DFT results

DFT-LDA predicts that silicon [Ia-3, cubic] (+0.5% biaxial strain parallel to (111)) has a volume of 17.9 Å³/atom. Experiment gives unstrained Si (Ia-3) a volume of 18.26 Å³/atom (diffraction).
SevenNet-0 (machine-learned potential) gives Ti6Al2InN3 (titanium aluminum indium nitride) [C2/m, monoclinic] a shear modulus (Hill average) of 52.86 GPa, a Young's modulus (Hill average) of 141.4 GPa, a highest zone-centre vibration of the computed cell of 534.9 cm⁻¹, an energy of mixing from Ti2InN and Ti2AlN in the R-3m structure of -2.072 meV/atom, a Poisson's ratio (Hill average) of 0.337 and a longitudinal speed of sound in a polycrystal of 6.543 km/s.
r2SCAN meta-GGA predicts that 2H-aluminum phosphide (+2% biaxial strain parallel to (0001), zero out-of-plane strain) has a mean distance to the nearest neighbour of 2.395 Å, a shortest distance from Al to its first shell of neighbours of 2.395 Å and a longest distance from Al to its first shell of neighbours of 2.404 Å.
HSE06 hybrid DFT predicts that the Ru-Cu-Al compound Ru2CuAl3 [Cmmm, orthorhombic] (at 2.5 GPa) (remark: without LO-TO splitting) has a highest zone-center phonon frequency of 401 cm-1.
DFT (PBEsol) gives rhombohedral BiAlO3 [R3c, rhombohedral] (applied [1-100]–[11-20] shear of +6.75%) (remark: without LO-TO splitting) a highest zone-center phonon frequency of 721 cm-1.
r2SCAN meta-GGA gives ordered Cs0.25Na0.25K0.5I [P2/m, monoclinic] a hole mass (harmonic mean over directions) of 1.132 m_e.
DFT (PBEsol) predicts that AuCuGa4 [P4/mmm] has a resistivity times mean free path, ρλ (along c) of 11.96 10⁻¹⁶ Ω m².
r2SCANh predicts that SnSi2 (tin silicide) [I4_1/amd, tetragonal] (-2.25% biaxial strain parallel to (001), zero out-of-plane strain) (remark: doubtful) has a calculated smallest direct gap of 0.717 eV.
DFT (PBEsol) gives SrZnGa [Imm2] a bulk modulus of 46 GPa.
HSE06+D3(BJ) gives NbOClBr2 [C2, monoclinic] (uniaxially strained by -1.6% along [100]) (remark: without LO-TO splitting) a highest zone-center phonon frequency of 701 cm-1.
PET-OMat-S (machine-learned potential) gives B19 WIr (-0.8% biaxial strain parallel to (001)) a volume of 15.0 Å³/atom. Experimentally, unstrained WIr (Pmma) has a volume of 14.78 Å³/atom (diffraction).
r2SCAN meta-GGA predicts that ordered Sc0.5In0.5N [Pmmn, orthorhombic] (uniaxially strained by -1% along [001]) has a volume of 12.0 Å³/atom.
PET-OMAD-S (machine-learned potential) predicts that ordered NiGa0.5Al0.5 [Fm-3m, cubic] (remark: without LO-TO splitting) has a highest zone-center phonon frequency of 302 cm-1.
GLLB-SC gives 4H-ZnS [P63mc] (+1.6% uniaxial strain along [0001], other dimensions held) a calculated band gap of 3.54 eV. In experiments on unstrained ZnS (4H, P63mc), the band gap is 3.85 eV.
optB88-vdW gives Ir5Si (iridium silicide) [Cmmm, orthorhombic] (constrained to the Co5Si lattice) a density of states within about 0.2 eV of the Fermi level of 0.514 states/eV per atom.
r2SCAN meta-GGA predicts that ordered Ga2.5Al0.5NSb2 [P3m1, trigonal] has a density of states within about 0.4 eV of the Fermi level of 0.132 states/eV per atom.